Calculated properties

Ca6Cu2PdAu3 (Cmmm) | SevenNet-0 (machine-learned potential) | volume 23.3 Å³ per atom
Pd5Ag7 (No. 12) | EAM (force field) | volume 16.0 Å³ per atom
Nb5WPtAl (No. 25) | BEEF-vdW | volume 17.2 Å³ per atom
Sr2La6Li3Mg (No. 107) | PET-OMat-S (machine-learned potential) | volume 34.9 Å³ per atom
Zr8Ni (I4/mmm) | HSE06 hybrid DFT | volume 21.4 Å³ per atom
IrAl3 (No. 63) | DFT (PBEsol) | volume 15.0 Å³ per atom
CrIr5 (No. 38) | r2SCAN meta-GGA | volume 13.8 Å³ per atom
NdSbTe (P4/nmm) | r2SCAN meta-GGA | volume 30.0 Å³ per atom
HgZnCd3STe4 (No. 1) | r2SCAN meta-GGA | volume 31.6 Å³ per atom
MgZnSnO4 (No. 74) | SevenNet-0 (machine-learned potential) | volume 12.2 Å³ per atom
Ti6Co5Ir (No. 71) | PET-OMat-S (machine-learned potential) | volume 13.7 Å³ per atom
spinel manganese dioxide | r2SCAN meta-GGA (remark: not the ground state) | volume 10.8 Å³ per atom [experiment: MnO2 (P42/mnm): volume 9.24 Å³/atom (diffraction)]